Calculated properties

We ran DFT (PBEsol) on Na incorporated on the Li sublattice (Na_Li) in cubic Li₂O (lithium oxide) in Fm3̄m (1-in-16 replacement) and found that its lattice constant a is 4.669 Å, its mean distance from the doped site to its 4 nearest neighbours is 2.128 Å and its change in volume per atom is 5.564 %.
When cubic Al₄As₃P in P4̄3m is calculated with B3LYP, the theoretical band gap is 2.7 eV.
When the tetragonal Au₄NI(100) surface in I4̄m2 (7.2 Å slab) is calculated with DFT (r2SCAN), the electron affinity is 3.7 eV.
When the orthorhombic NiFe₂(110) surface in Cmme (5.8 Å slab) is calculated with DFT-LDA (remark: doubtful: the cell's symmetry or starting geometry may have kept it from a lower structure), the work function is 4.7 eV.
When the orthorhombic TiZr₂HfO₈(010) surface in Cmmm (6.8 Å slab) is calculated with DFT (r2SCAN), the mean distance to the nearest neighbour is 1.951 Å, the distance between the film's outermost nuclei is 6.197 Å and the shortest distance between two atoms is 1.795 Å.
We ran DFT (PBE) on the hexagonal AlAg(112̄0) surface in P6̄m2 (7.4 Å slab) and found that its surface energy is 0.8 J/m2.
We ran DFT-LDA on the (010) surface of orthorhombic Mo₂NiB₂ (molybdenum nickel boride) in Immm (4.5 Å slab) and found that its surface energy is 3.4 J/m2.
We ran DFT-LDA on RuRh in C2 (remark: doubtful: it includes the strain energy of another functional's geometry) and found that its formation energy is 0.0 eV/atom.
We ran PBE+D3 on the monoclinic Ag₂Li(001) surface in P2/m (20.7 Å slab) and found that its work function is 4.0 eV.
We ran PET-MAD-S 1.6 (machine-learned potential) on the trigonal ZnCdCaSb₂(112̄0) surface in P3m1 (4.5 Å slab) and found that its surface energy is 0.5 J/m2.
When the orthorhombic LaSO(110) surface in Cmce (8.1 Å slab) is calculated with PBEsol+D3(BJ) (remark: doubtful: it includes the strain energy of another functional's geometry), the surface energy is 1.4 J/m2.
When the tetragonal yttrium dicarbide(100) surface (7.2 Å slab) is calculated with DFT (r2SCAN), the theoretical band gap is 0.0 eV. Experiment gives bulk YC2 (I4/mmm) a band gap of 0 eV (a metal, no gap).
We ran DFT (PBEsol) on the cubic PtNa₂H₆(110) surface in Fm3̄m (10.2 Å slab) and found that its ionization energy is 6.1 eV.
When Na3K2F5 in R-3m is calculated with PBE0@PBE, the theoretical widest gap near the Fermi level is 9.151 eV and the theoretical gap between filled and empty levels is 9.151 eV.
We ran DFT (PBE) on the monoclinic NiZr₂P(010) surface in P2₁/m (5.5 Å slab) and found that its surface energy is 2.0 J/m2.
We ran DFT-LDA on neutral antisite Al on the Ga sublattice (Al_Ga) (6-fold site) in triclinic AlGaO₃ in P1 (supercell size: 30 atoms, reference: pure elements) (remark: doubtful: it includes the strain energy of another functional's geometry) and found that its formation energy is -3.1 eV.
When tetragonal AlIn₂Sb₃ in I4̄m2 is calculated with SevenNet-0 (machine-learned potential), the volume is 34 Å³/atom.
We ran DFT (PBE) on the hcp ruthenium(0001) surface (4.2 Å slab) and found that its surface energy is 2.5 J/m2.
When the hexagonal gadolinia(0001) surface in P3̄m1 (5.8 Å slab) is calculated with DFT (PBEsol), the surface energy is 0.9 J/m2.
We ran MACE-MPA-0 (machine-learned potential) on monoclinic Cd₂Ba₃As₄ in C2/m and found that its volume is 30 Å³/atom. When it is measured, the volume is 29.56 Å³/atom (296 K, diffraction).
When a sheet of Pt2SSe3 in Cm (2 layers) is calculated with rev-vdW-DF2 (remark: doubtful), the electron affinity is 5.2 eV.
When the neutral O vacancy (Vac_O) (3-fold site) in α-vanadium(V) oxide in Pmmn (28 atoms/cell) is calculated with DFT (PBEsol), the mean outward shift of the defect site's first shell of neighbours is -0.057 Å and the largest shift of a host atom is 2.642 Å.
We ran HSE06@PBE on the (001) surface of tetragonal SnF₂ (stannous fluoride) in P4₁2₁2 (10.6 Å slab) and found that its electron affinity is 2.1 eV.
We ran PET-OMat-S (machine-learned potential) on monoclinic Al₂PSb in Cm and found that its volume is 25 Å³/atom.
When the (101̄0) surface of trigonal TiAl (titanium aluminide) in P3̄m1 (10.2 Å slab) is calculated with PET-OMat-S (machine-learned potential), the surface energy is 1.4 J/m2.
When the trigonal ZnAgLaAs₂(112̄0) surface in P3m1 (4.3 Å slab) is calculated with DFT (PBEsol), the electron affinity is 3.0 eV.
We ran DFT (PBE) on SrSn3 in Pm-3m and found that its density is 6.341 g/cm³, its mean distance to the nearest neighbour is 3.451 Å, its lattice constant a is 4.880 Å and its mean distance from Sn to its 12 nearest neighbours is 3.451 Å.
We ran DFT-LDA on a neutral interstitial B atom (Bᵢ) in cubic Al₁₂Mo in Im3̄ (Mo-rich environment, 26 atoms per supercell) (remark: doubtful: it includes the strain energy of another functional's geometry) and found that its formation energy is 0.8 eV.
We ran AM05 on the tetragonal Cd₃SeTe₂(100) surface in I4̄m2 (9.0 Å slab) (remark: doubtful: it includes the strain energy of another functional's geometry) and found that its surface energy is 0.3 J/m2.
When a 2D slab of trigonal TiZrBr₂ in P3m1 (layer count 1) is calculated with PBE+D3(BJ), the mean distance to the nearest neighbour is 2.688 Å, the height between the outermost atoms is 6.066 Å and the lattice constant a is 3.341 Å.
When wurtzite CdS in P63mc is calculated with DFT (r2SCAN), the theoretical smallest direct gap is 1.650 eV. Experimentally, it has a band gap of 2.42 eV (wurtzite, at Γ).
When the (010) surface of B3AlP2As2 in Cm (8.5 Å film) is calculated with HSE06+D3(BJ), the electron affinity is 4.5 eV.